Cd4Se3S [P-43m]
functional: PBE+D3(BJ)+U
computed minimum vertical band gap: 0.673 eV

Pb2SeTe [R-3m], under 0.5 GPa
functional: WC
computed minimum vertical band gap: 0.362 eV
observed: PbSe0.5Te0.5 (alloy, Fm-3m) at ambient pressure: band gap = 0.3 eV (300 K, optical gap)

WS2 (tungsten disulfide), freestanding sheet, +1.5% in-plane biaxial strain
functional: HSE06
computed minimum vertical band gap: 2.232 eV

β-NaFeO2-type zinc germanium nitride
functional: HSE06
computed minimum vertical band gap: 3.257 eV
observed: band gap = 3.4 eV (direct)

scandium aluminum nitride Sc3Al2N5 [Immm], strained +1.5% in shear between [100] and [001]
functional: PBE
computed minimum vertical band gap: 1.115 eV

MgCdGa2Al2O8 [Imm2], uniaxial strain ∥ [100]: -1%
functional: r2SCAN
computed minimum vertical band gap: 3.471 eV

WMoS2Te2 [P3m1], under 4 GPa
functional: r2SCAN
remark: doubtful: the gap is so narrow that the bands may be crossed or inverted
computed minimum vertical band gap: 1.504 eV

cinnabar-type mercury selenide, (0001) plane strained biaxially by +2.25%, remaining dimensions unchanged
functional: HSEsol
computed minimum vertical band gap: 1.410 eV
observed: unstrained HgSe (F-43m): band gap = 0.0 eV (zero-gap material)

PbSc2ZrO6 [I-42m]
functional: PBE
computed minimum vertical band gap: 2.695 eV

RbYOSe [Pmm2], same cell size and shape as RbYOS
functional: LDA
computed minimum vertical band gap: 0.558 eV

scandium zinc tin oxide Sc2ZnSnO6 [P-6m2], same cell size and shape as Sc2CdSnO6
functional: PBEsol0
computed minimum vertical band gap: 2.014 eV

K2Se (potassium selenide) [Fm-3m], same cell size and shape as Rb2Se
functional: GW (G₀W₀@PBE)
computed minimum vertical band gap: 3.389 eV

SnO (tin monoxide), freestanding sheet, uniaxial strain of -0.5% parallel to the shortest primitive vector
functional: PBEsol
computed minimum vertical band gap: 3.203 eV

Al2CO (aluminum monoxycarbide) [P3m1], same cell size and shape as Ga2CO
functional: HSE06
computed minimum vertical band gap: 0.232 eV

TiSiC2 [P3m1]
functional: HSE06
computed minimum vertical band gap: 1.688 eV

SnSi4C5 [P3m1], +4.5% uniaxial strain along [11-20], other dimensions held
functional: GFN1-xTB (tight binding)
computed minimum vertical band gap: 2.474 eV

MgGeO3 (magnesium metagermanate) [C2/c]
functional: PBE0@PBE
computed minimum vertical band gap: 5.677 eV
observed: MgGeO3 (Pbca): optical gap = 5.68 eV (polycrystal, 295 K, diffuse reflectance)

BiSBr (bismuth sulfobromide), freestanding sheet
functional: r2SCAN
computed minimum vertical band gap: 2.198 eV

Au2BiSbS4 [Cc], +1.5% [001] uniaxial strain, lateral dimensions fixed
functional: PBE
computed minimum vertical band gap: 1.605 eV

Sn4S5Se3 [Cm], Cm atomic arrangement with 50% mixed pairs
functional: HSE06@PBE
computed minimum vertical band gap: 1.301 eV
observed: SnS1.25Se0.75 (alloy, P-3m1): optical gap = 1.71 eV (300 K, piezoreflectance)

calcium lead tin oxide CaPbSn2O6 [P4/mmm], same cell size and shape as CaPbTi2O6
functional: PBE
computed minimum vertical band gap: 3.762 eV

GaSc3O6 [R3], -0.5% biaxial strain in the (0001) plane
functional: SCAN
computed minimum vertical band gap: 5.021 eV

cesium sodium fluoride CsNaF2 [P4/mmm]
functional: revPBE
computed minimum vertical band gap: 4.516 eV

CuPt-type InGaP2, under biaxial strain of +1.5% in the (0001) plane
functional: GW (G₀W₀@PBE)
computed minimum vertical band gap: 1.038 eV
observed: unstrained Ga0.5In0.5P (CuPt-ordered, R3m): band gap = 1.85 eV (298 K, ordered alloy, smallest gap observed)

Nb2O5 (niobium pentoxide) [Cmcm]
functional: PBE+D3(BJ)
computed minimum vertical band gap: 2.783 eV
observed: Nb2O5 (orthorhombic, Pbam): band gap = 3.5 eV

Pb2ZrTiO6 (PZT 50/50) [Pmm2], -4.5% [010] uniaxial strain, lateral dimensions fixed
functional: r2SCAN+rVV10
computed minimum vertical band gap: 2.685 eV

magnesium zinc oxide MgZn5O6 [Cm], under biaxial strain of -2.25% in the (001) plane
functional: PBEsol
computed minimum vertical band gap: 1.215 eV

tantalum niobium oxide TaNbO5 [Pm]
functional: PBEsol
computed minimum vertical band gap: 2.400 eV

Ba3ZrTi2O9 [Pmm2], +1% uniaxial strain along [001]
functional: PBEsol
computed minimum vertical band gap: 2.540 eV

Ge2SiN4 [Imma]
functional: GLLB-SC
computed minimum vertical band gap: 3.953 eV

magnesium zinc oxide MgZn3O4 [P3m1], under biaxial strain of +1% in the (0001) plane
functional: HSE06@PBE
computed minimum vertical band gap: 2.989 eV
observed: MgZn3O4 (alloy, P63mc): band gap = 3.83 eV (film, optical absorption)

cadmium zinc oxide CdZn4O5 [R3m]
functional: BLYP
computed minimum vertical band gap: 0.317 eV